Computed values

1. BST50 [P4/mmm], 3 GPa: HSEsol calculated electronic band gap 3.1 eV; vs measured: Ba0.5Sr0.5TiO3 (alloy, Pm-3m): optical gap 3.96 eV (film)
2. HfGeSi2O8 [P2], on the lattice of HfSnSi2O8: r²SCAN calculated electronic band gap 3.8 eV
3. AlGaO3 [R-3], under biaxial strain of -1.5% in the (0001) plane: HSE06@PBE calculated electronic band gap 6.2 eV; vs measured: AlGaO3 (alloy, R-3c): band gap 6.45 eV (film, XPS energy-loss onset)
4. magnesium silicon nitride [R3m]: GW (G0W0 from PBEsol) calculated electronic band gap 3.0 eV; vs measured: MgSiN2 (wurtzite-type superstructure, orthorhombic, Pna21): band gap 5.6 eV (powder, X-ray absorption and emission spectroscopy)
5. Cd6SSe2Te3 [P3m1], in the unit cell of Hg6SSe2Te3: B3LYP calculated electronic band gap 1.2 eV
6. In6PAs3Sb2 [P3m1], -1.2% biaxial strain in the (0001) plane: GGA-PBE calculated electronic band gap 0.0 eV
7. ordered Mg0.75Zn0.25S [P4/mmm]: revPBE calculated electronic band gap 1.2 eV
8. tungsten dioxide [R3m]: PBE0@PBE calculated electronic band gap 2.4 eV
9. NbO8V3 [P2/m], shear strain of +3.6% between the [100] and [010] directions: GGA-PBEsol calculated electronic band gap 0.0 eV
10. ordered Sn0.25Si0.75 [P3m1], 1.5 GPa: r²SCAN calculated electronic band gap 0.0 eV
11. ordered ZrSe1.5S0.5, isolated sheet: GGA-PBE calculated electronic band gap 0.5 eV
12. wurtzite GaAs [P63mc]: GW (G0W0 from PBE) calculated electronic band gap 1.2 eV; vs measured: GaAs (sphalerite, F-43m): band gap 1.43 eV (at Γ)